Cu3Cs3Sb2 (space group R-3m) by HSE06 hybrid DFT → volume 35.9 Å3/atom
Ir3NiMn4 (space group P4/mmm) by r2SCAN meta-GGA → volume 13.2 Å3/atom
Pb2LiO2Br (space group Pmmn) by r2SCAN meta-GGA → volume 22.4 Å3/atom
FeF3 (space group P63/mmc) by r²SCAN+U → volume 16.2 Å3/atom [measured: FeF3 (R-3c): volume 12.98 Å³/atom (diffraction)]
SnLi4 (space group R-3m) by GGA-PBEsol → volume 17.5 Å3/atom
AlCsBr4 (space group I41/a) by r²SCAN+rVV10 → volume 37.8 Å3/atom [measured: AlCsBr4 (Pnma): volume 38.05 Å³/atom (293 K, diffraction)]
γ′-Co3Ta by GGA-PBEsol → volume 11.6 Å3/atom [measured: volume 12.36 Å³/atom (diffraction)]
SCl8 (space group Cm) by rev-vdW-DF2 → volume 29.1 Å3/atom
Hg2AuI (space group P6/mmm) by r2SCAN meta-GGA → volume 31.6 Å3/atom
Fe3Mn3GeAs2 (space group P-62m) by r2SCAN meta-GGA → volume 14.2 Å3/atom
La3Ca3Sb4 (space group Cmmm) by r2SCAN meta-GGA → volume 32.4 Å3/atom
C14 HfFe2 (space group P63/mmc) by r2SCAN meta-GGA → volume 14.5 Å3/atom